According to DFT (r2SCAN), LaYNi4Ga2 (P-6m2) (+1.2% biaxial strain in the (0001) plane) has a lattice parameter along the a axis of 4.188 Å, a cell parameter along the c axis of 9.191 Å, a density ρ of 7.160 g cm⁻³, an average nearest-neighbor distance of 2.531 Å, a minimum distance from La to its nearest neighbors of 2.828 Å and a maximum first-shell La–neighbour separation r_max of 3.423 Å. At the DFT (r2SCAN) level, La5As4Bi (I4/mmm) shows a lattice parameter along the a axis of 4.455 Å, a cell parameter along the c axis of 31.41 Å, a density ρ of 6.408 g cm⁻³, an average nearest-neighbor distance of 3.082 Å, a minimum distance from Bi to its nearest neighbors of 3.150 Å and a maximum first-shell Bi–neighbour separation r_max of 3.290 Å. As measured, LaVO4 (I41/amd) has a = 7.458, c = 6.542 Å (X-ray diffraction). At the hybrid DFT (HSE06) level, t-LaVO4 shows a lattice parameter along the a axis of 7.459 Å, a cell parameter along the c axis of 6.517 Å, a density ρ of 4.650 g cm⁻³ and an average nearest-neighbor distance of 1.832 Å. According to DFT (r2SCAN), TiVWCo9 (No. 160) ((11-20) in-plane biaxial strain of -3.6%) has a lattice parameter along the a axis of 4.908 Å, a cell parameter along the c axis of 17.57 Å, a density ρ of 10.70 g cm⁻³, an average nearest-neighbor distance of 2.386 Å, a minimum distance from W to its nearest neighbors of 2.444 Å and a maximum first-shell W–neighbour separation r_max of 2.580 Å. According to DFT (r2SCAN), ordered Sc4Al0.5In0.5BiN2 (No. 44) ((001) in-plane biaxial strain of +2%) has a lattice parameter along the a axis of 3.387 Å, a b of 29.41 Å, a cell parameter along the c axis of 5.673 Å, a density ρ of 5.732 g cm⁻³, an average nearest-neighbor distance of 2.451 Å and a minimum distance from In to its nearest neighbors of 3.142 Å. At the DFT (r2SCAN) level, Zr2CoSi2 (No. 12) (-1.5% [001] uniaxial strain) shows a lattice parameter along the a axis of 9.894 Å, a b of 3.889 Å, a cell parameter along the c axis of 9.298 Å, a density ρ of 6.266 g cm⁻³, an average nearest-neighbor distance of 2.458 Å and a minimum distance from Co to its nearest neighbors of 2.262 Å. At the DFT (r2SCAN) level, Sc2CoAs (No. 38) ((010) in-plane biaxial strain of +1.2%) shows a lattice parameter along the a axis of 3.931 Å, a b of 3.549 Å, a cell parameter along the c axis of 10.04 Å, a density ρ of 5.306 g cm⁻³, an average nearest-neighbor distance of 2.618 Å and a minimum distance from As to its nearest neighbors of 2.516 Å. As measured, Sr3MnN3 (P63/m) has a = 7.642 Å. According to DFT (r2SCAN), Sr3MnN3 (No. 176) (FM ordering) has a lattice parameter along the a axis of 7.677 Å, a cell parameter along the c axis of 5.254 Å, a density ρ of 4.456 g cm⁻³ and an average nearest-neighbor distance of 2.130 Å. At the hybrid DFT (HSE06) level, B6As5Sb (No. 8) ((001) in-plane biaxial strain of +1%) shows a lattice parameter along the a axis of 18.00 Å, a b of 3.462 Å, a cell parameter along the c axis of 5.932 Å, a density ρ of 5.360 g cm⁻³, an average nearest-neighbor distance of 2.083 Å and a minimum distance from As to its nearest neighbors of 2.035 Å. According to HSE06+D3, La2SnBr2 (No. 166) ((0001) in-plane biaxial strain of -2%) has a lattice parameter along the a axis of 4.457 Å, a cell parameter along the c axis of 30.96 Å, a density ρ of 5.205 g cm⁻³, an average nearest-neighbor distance of 3.109 Å, a minimum distance from La to its nearest neighbors of 3.093 Å and a maximum first-shell La–neighbour separation r_max of 3.172 Å. According to DFT-PBEsol, V8Cr (I4/mmm) has a lattice parameter along the a axis of 8.832 Å, a cell parameter along the c axis of 2.935 Å, a density ρ of 6.665 g cm⁻³ and an average nearest-neighbor distance of 2.525 Å. At the hybrid DFT (HSE06) level, ordered AlAs0.25Sb0.75 (No. 42) shows a lattice parameter along the a axis of 8.551 Å, a b of 8.552 Å, a cell parameter along the c axis of 12.07 Å, a density ρ of 4.123 g cm⁻³ and an average nearest-neighbor distance of 2.555 Å. At the DFT (r2SCAN) level, Nb4W2CoNi (No. 166) ((0001) in-plane biaxial strain of +1%) shows a lattice parameter along the a axis of 4.518 Å, a cell parameter along the c axis of 21.74 Å, a density ρ of 11.11 g cm⁻³, an average nearest-neighbor distance of 2.714 Å, a minimum distance from Ni to its nearest neighbors of 2.737 Å and a maximum first-shell Ni–neighbour separation r_max of 2.765 Å. When unstrained UReB3 (P63/mmc) is measured, a = 5.083, c = 5.095 Å (diffraction). At the DFT (r2SCAN) level, UReB3 (No. 194) ((0001) in-plane biaxial strain of +1.2%) shows a lattice parameter along the a axis of 5.122 Å, a cell parameter along the c axis of 5.068 Å, a density ρ of 13.17 g cm⁻³, an average nearest-neighbor distance of 2.029 Å, a minimum distance from U to its nearest neighbors of 2.605 Å and a maximum first-shell U–neighbour separation r_max of 2.725 Å. At the HSE06+D3 level, ordered InTe0.25Se0.25S0.5 (No. 1) shows a lattice parameter along the a axis of 8.024 Å, a b of 8.029 Å, a cell parameter along the c axis of 9.107 Å, a density ρ of 4.984 g cm⁻³ and an average nearest-neighbor distance of 2.586 Å. According to DFT (r2SCAN), Ir2SnPb7 (No. 8) ((001) in-plane biaxial strain of +0.5%) has a lattice parameter along the a axis of 9.455 Å, a b of 9.406 Å, a cell parameter along the c axis of 5.970 Å, a density ρ of 12.22 g cm⁻³, an average nearest-neighbor distance of 2.842 Å and a minimum distance from Sn to its nearest neighbors of 2.719 Å. According to DFT (r2SCAN), Sc4RuCo (No. 97) (at 2 gigapascals) has a lattice parameter along the a axis of 6.270 Å, a cell parameter along the c axis of 5.733 Å, a density ρ of 5.007 g cm⁻³, an average nearest-neighbor distance of 2.715 Å, a minimum distance from Sc to its nearest neighbors of 2.715 Å and a maximum first-shell Sc–neighbour separation r_max of 2.715 Å. At the DFT (r2SCAN) level, ordered Cd0.75Zn0.25S0.75Te0.25 (No. 156) (-2% [11-20] uniaxial strain) shows a lattice parameter along the a axis of 4.187 Å, a cell parameter along the c axis of 13.89 Å, a density ρ of 5.006 g cm⁻³, an average nearest-neighbor distance of 2.503 Å, a minimum distance from Te to its nearest neighbors of 2.746 Å and a maximum first-shell Te–neighbour separation r_max of 2.812 Å. At the DFT (r2SCAN) level, Ca2PdAu3In2 (No. 156) ((0001) in-plane biaxial strain of +1%) shows a lattice parameter along the a axis of 4.740 Å, a cell parameter along the c axis of 9.060 Å, a density ρ of 9.488 g cm⁻³, an average nearest-neighbor distance of 2.881 Å, a minimum distance from Pd to its nearest neighbors of 2.795 Å and a maximum first-shell Pd–neighbour separation r_max of 3.150 Å. At the hybrid DFT (HSE06) level, Mg5HgS4Se2 (No. 156) ((11-20) in-plane biaxial strain of -4.5%) shows a lattice parameter along the a axis of 4.041 Å, a cell parameter along the c axis of 18.97 Å, a density ρ of 3.598 g cm⁻³, an average nearest-neighbor distance of 2.447 Å, a minimum distance from Hg to its nearest neighbors of 2.524 Å and a maximum first-shell Hg–neighbour separation r_max of 2.660 Å. At the DFT-PBEsol level, Ta2MoPd9 (No. 123) shows a lattice parameter along the a axis of 3.916 Å, a cell parameter along the c axis of 11.73 Å, a density ρ of 13.07 g cm⁻³, an average nearest-neighbor distance of 2.721 Å, a minimum distance from Pd to its nearest neighbors of 2.692 Å and a maximum first-shell Pd–neighbour separation r_max of 2.806 Å. At the DFT-PBEsol level, CeRuCo (No. 74) (remark: doubtful) shows a lattice parameter along the a axis of 4.725 Å. When Ta2Si (I4/mcm) is measured, a = 6.157, c = 5.039 Å (Al2Cu type, tetragonal) and the density is 13.54 g/cm³ (tetragonal, X-ray density). According to DFT (r2SCAN), Ta2Si (No. 140) has a lattice parameter along the a axis of 6.173 Å, a cell parameter along the c axis of 5.051 Å, a density ρ of 13.46 g cm⁻³ and an average nearest-neighbor distance of 2.597 Å. At the DFT (r2SCAN) level, Ti8AgPdZn2 (No. 139) (-0.5% [001] uniaxial strain) shows a lattice parameter along the a axis of 4.241 Å, a cell parameter along the c axis of 21.71 Å, a density ρ of 6.190 g cm⁻³, an average nearest-neighbor distance of 2.772 Å, a minimum distance from Ag to its nearest neighbors of 2.825 Å and a maximum first-shell Ag–neighbour separation r_max of 2.999 Å. At the DFT (r2SCAN) level, Rb2AgBiBr6 (No. 225) (-1% [111] uniaxial strain) shows a lattice parameter along the a axis of 11.27 Å, a density ρ of 4.489 g cm⁻³, an average nearest-neighbor distance of 3.029 Å, a minimum distance from Ag to its nearest neighbors of 2.789 Å, a maximum first-shell Ag–neighbour separation r_max of 2.789 Å and a mean transverse strain ε_trans of 0.383 %. At the DFT-PBEsol level, BaMnOsO6 (P312) (spins parallel) shows a lattice parameter along the a axis of 5.137 Å, a cell parameter along the c axis of 5.569 Å, a density ρ of 6.243 g cm⁻³ and an average nearest-neighbor distance of 1.973 Å. At the DFT (r2SCAN) level, NiB4 (No. 166) shows a lattice parameter along the a axis of 2.903 Å, a cell parameter along the c axis of 14.95 Å, a density ρ of 4.654 g cm⁻³, an average nearest-neighbor distance of 1.754 Å, a minimum distance from Ni to its nearest neighbors of 2.067 Å and a maximum first-shell Ni–neighbour separation r_max of 2.086 Å. Experiment gives CeRhIn (P-62m) a = 7.552, c = 4.055 Å. At the DFT (r2SCAN) level, CeRhIn (No. 189) shows a lattice parameter along the a axis of 7.576 Å, a cell parameter along the c axis of 3.941 Å, a density ρ of 9.100 g cm⁻³, an average nearest-neighbor distance of 2.865 Å, a minimum distance from Rh to its nearest neighbors of 2.742 Å and a maximum first-shell Rh–neighbour separation r_max of 3.017 Å. At the DFT (r2SCAN) level, TiNb3CN3 (P3m1) shows a lattice parameter along the a axis of 3.051 Å, a cell parameter along the c axis of 10.65 Å, a density ρ of 7.356 g cm⁻³ and an average nearest-neighbor distance of 2.177 Å. According to hybrid DFT (HSE06), K2BaIrO4 (No. 119) has a lattice parameter along the a axis of 6.327 Å, a cell parameter along the c axis of 7.105 Å, a density ρ of 5.509 g cm⁻³ and an average nearest-neighbor distance of 2.230 Å. At the HSE06+D3 level, H3Se2 (No. 1) (at 1 gigapascals) shows a lattice parameter along the a axis of 4.204 Å, a b of 5.483 Å, a cell parameter along the c axis of 7.516 Å, a density ρ of 3.224 g cm⁻³, an average nearest-neighbor distance of 1.475 Å and a minimum distance from Se to its nearest neighbors of 1.466 Å. According to DFT (r2SCAN), Sr2CaRuO6 (No. 87) ((001) in-plane biaxial strain of -2.4%) has a lattice parameter along the a axis of 5.543 Å, a cell parameter along the c axis of 8.543 Å, a density ρ of 5.217 g cm⁻³, an average nearest-neighbor distance of 2.065 Å, a minimum distance from Ru to its nearest neighbors of 1.875 Å and a maximum first-shell Ru–neighbour separation r_max of 1.977 Å.